DFT results

Ba₃In₂S₅Cl₂ (Imm2, No. 44); r2SCAN+rVV10; volume per atom: 29.9 Å³/atom
Mn₃FeH (P4/mmm, No. 123); r2SCAN; volume per atom: 11.2 Å³/atom
SrZnAl (P63/mmc); r2SCAN; volume per atom: 25.9 Å³/atom
Sr₃MgPbSn (Pmc2₁, No. 26); HSE06; volume per atom: 34.4 Å³/atom
Ba₂MgInBi₄ (Cm, No. 8); r2SCAN; volume per atom: 35.7 Å³/atom
La₂Au₇Sb₃ (R32, No. 155); r2SCAN; volume per atom: 23.2 Å³/atom
Sr₂TiGeN₄ (P4mm, No. 99); HSE06; volume per atom: 14.2 Å³/atom
NaTi₂VSe₄ (C2/m, No. 12); r2SCAN; volume per atom: 19.6 Å³/atom
KInO₂ (I4̄2d, No. 122); r2SCAN; volume per atom: 17.9 Å³/atom
LiCuS (Ibam, No. 72); HSEsol; volume per atom: 15.1 Å³/atom
AgPS (Pnma, No. 62); r2SCANh; volume per atom: 20.8 Å³/atom
CdGaAlTe₄ (I4̄, No. 82); r2SCAN; volume per atom: 32.9 Å³/atom
RbEuNb₂O₆ (Fm3̄m, No. 225); r2SCAN; volume per atom: 13.1 Å³/atom
Li3AsO4 (I-42m); r2SCAN; volume per atom: 10.3 Å³/atom
RbYbPt₅ (P4/mmm, No. 123); r2SCAN; volume per atom: 21.8 Å³/atom
BaBe2P2 (P-3m1); r2SCAN; volume per atom: 18.9 Å³/atom
Zn₂BPS₆ (C2, No. 5); HSEsol; volume per atom: 19.1 Å³/atom
SrIn₂As₂ (P6₃/mmc, No. 194); r2SCAN; volume per atom: 28.5 Å³/atom
Li₂CoH₅ (Cmcm, No. 63); PBE; volume per atom: 6.5 Å³/atom
selenious anhydride (SeO₂) (Pmc2₁, No. 26); r2SCAN+rVV10; volume per atom: 15.5 Å³/atom; vs measured: SeO2 (P42/mbc): volume 14.65 Å³/atom (173 K, diffraction)
ZnMn2N2 (P63/mmc); r2SCAN; volume per atom: 11.8 Å³/atom
CoFe₂O₂F₄ (P4₂/mnm, No. 136); r2SCAN+U; volume per atom: 11.2 Å³/atom
Na3Li6Ba2Mg2 (P6/mmm); r2SCAN; volume per atom: 31.9 Å³/atom
PdCuSn (Pnma); r2SCAN; volume per atom: 16.1 Å³/atom
Zn₃GaAlSe₆ (R3, No. 146); r2SCANh; volume per atom: 23.9 Å³/atom
sulfur(II) chloride (SCl₂) (P2₁2₁2₁, No. 19); r2SCAN+D4; volume per atom: 26.1 Å³/atom
Sc2MnCo (Fm-3m); r2SCAN; volume per atom: 17.5 Å³/atom
Sr3Co2O5(OH)2 (P-1); r2SCAN+rVV10; volume per atom: 11.7 Å³/atom
Na₂MnFeH₆ (P3̄m1, No. 164); PBE; volume per atom: 11.3 Å³/atom
Ca3Co3Fe2O12 (Pm); r2SCAN+U; volume per atom: 10.3 Å³/atom
Ba₂RuP (P4/nmm, No. 129); r2SCAN; volume per atom: 35.9 Å³/atom
BaLaBiMnO₆ (P1̄, No. 2); r2SCAN+U; volume per atom: 14.2 Å³/atom